Simulation summary

| Crystal | Symmetry | Case | Method | Remark | Result | measured |
|---|---|---|---|---|---|---|
| rhombohedral C5 Ge2 Nb1 Si6 | R3m, no. 160 | - | rev-vdW-DF2 | - | volume 13.5 Å³ per atom | - |
| trigonal Hf1 N3 V1 Zr1 | P3m1, no. 156 | - | DFT (r2SCAN) | doubtful | energy of formation -1.68 eV per atom | - |
| Ge3Si3N8 | P-6 | - | optB88-vdW | doubtful | hole mass (harmonic mean over directions) 4.591 m_e | - |
| orthorhombic Al1 Ga1 P2 Pt10 | Pmmm, no. 47 | - | DFT (PBEsol) | - | volume 14.8 Å³ per atom | - |
| monoclinic Cl6 Gd1 Li3 | C2/c, no. 15 | - | PBE+U | - | largest spin moment on one atom 6.850 μB | - |
| Hf2 S3 Se5 Zr2 | - | two-dimensional crystal | DFT (LDA) | doubtful | ionization potential 6.01 eV | - |
| Li2PbNb2O7 | I4/mmm | - | WC | - | hole mass (harmonic mean over directions) 1.116 m_e | - |
| Ru | Fm-3m | - | WC | - | density of states within about 0.4 eV of the Fermi level 1.076 states/eV per atom; highest zone-centre vibration of the computed cell 154.5 cm⁻¹ | - |
| monoclinic Cd1 Cu3 O4 | Pm, no. 6 | 5 GPa | PW91+U | - | computed band gap 0.00 eV | - |
| Ni2GeSi | P21/m | - | DFT (PBEsol) | doubtful: it includes the strain energy of another functional's geometry | energy of formation -0.47 eV per atom | - |
| platinum diselenide | - | two-dimensional crystal, uniaxial ΔL/L0 = -1.2% along the in-plane direction orthogonal to a shortest lattice vector | DFT (PBE) | doubtful: the k-points may have missed a band edge, or a crossing of bands | electron affinity 4.35 eV | - |
| Ti2P2As3I3 | Cm | - | DFT (LDA) | - | energy of formation -0.42 eV per atom | - |
| orthorhombic As1 B1 In1 P1 | Pmm2, no. 25 | - | DFT (r2SCAN) | - | volume 19.0 Å³ per atom | - |
| monoclinic Se7 Te1 W4 | Pm, no. 6 | +1.6% equibiaxial strain in (001), other strain components zero | HSE06@PBE | - | computed band gap 1.19 eV | - |
| rocksalt hafnium carbide | Fm-3m, no. 225 | - | DFT (PBEsol) | - | volume 12.2 Å³ per atom | - |
| TlAuSnF6 | P3m1 | - | SevenNet-0 (machine-learned potential) | - | lowest optical phonon at the zone centre (negative if imaginary) -109.0 cm⁻¹ | - |
| B2 CoFe | Pm-3m | - | DFT (LDA) | - | volume 10.6 Å³ per atom | volume 11.66 Å³/atom (diffraction) |
| tetragonal HZO | P-4m2, no. 115 | ε_biax = -2.25% in the (001) plane | HSE06@PBE | - | computed band gap 6.40 eV | - |
| Bi2Te3-type In2Te3 | R-3m | - | PBE+D3(BJ) | - | lattice constant a 4.284 Å; lattice constant c 28.29 Å; density 6.784 g/cm³; mean distance to the nearest neighbour 2.950 Å; shortest distance from In to another atom 2.905 Å | a = 4.27, c = 29.65 Å (tetradymite type, high-pressure phase); In2Te3 (fcc, F-43m): density 5.78 g/cm³ |
| tetragonal mercury indium sulfide | P-42m, no. 111 | - | DFT (r2SCAN) | - | computed smallest direct gap 1.478 eV | HgIn2S4 (Fd-3m): smallest direct gap 1.75 eV (optical reflection) |
| B2 ruthenium aluminide | - | ε_biax = -2.4% in the (001) plane | DFT (LDA) | - | density of states within about 0.2 eV of the Fermi level 0.745 states/eV per atom; mean Fermi velocity 5.790 10⁵ m/s | - |
| rhombohedral Mo2 O11 Ta2 | R-3m, no. 166 | under uniaxial strain of +2.25% in the [11-20] direction, other dimensions fixed | DFT (LDA) | doubtful | hole mass (harmonic mean over directions) 2.241 m_e | - |
| MnFeBr6 | R3 | +3.6% biaxial strain in the (0001) plane | DFT (PBEsol) | - | net moment 0.12 μB per atom | - |
| rhombohedral Al1 Co4 Fe2 In1 | R-3m, no. 166 | - | WC | doubtful: it includes the strain energy of another functional's geometry | energy of formation -0.12 eV per atom | - |